First-principles data

In the lab, SnP2S6 (R3) shows an electronic permittivity of 6.645 (single crystal, in the basal plane, constant term A). With r²SCAN, we obtain for SnP2S6 (Fdd2) a high-frequency dielectric constant ε<sub>∞</sub> of 4.88.
Calculations on La<sub>2</sub>InGaO<sub>6</sub> (lanthanum indium gallium oxide) (P2<sub>1</sub>/c, monoclinic) with r²SCAN yield a high-frequency dielectric constant ε<sub>∞</sub> of 4.55, a frequency of the lowest-lying optic mode at the zone centre of 85 cm⁻¹ and a highest zone-centre vibrational frequency including the LO shift of 651 cm⁻¹.
With r²SCAN, we obtain for Suzuki-type Li6MgBr8 (Fm-3m) a high-frequency dielectric constant ε<sub>∞</sub> of 3.18, a frequency of the lowest-lying optic mode at the zone centre of 68 cm⁻¹ and a highest zone-centre vibrational frequency including the LO shift of 356 cm⁻¹.
With r²SCAN, we obtain for ThV<sub>2</sub>O<sub>6</sub>(SeO<sub>3</sub>) (Pbcm, orthorhombic) a high-frequency dielectric constant ε<sub>∞</sub> of 4.45, a frequency of the lowest-lying optical mode of 43 cm⁻¹, a highest zone-centre vibrational frequency including the LO shift of 1036 cm⁻¹, a maximum principal value of the vanadium Born effective charge tensor of 5.99 e and a refractive index for light polarised along the slowest principal axis of 2.16.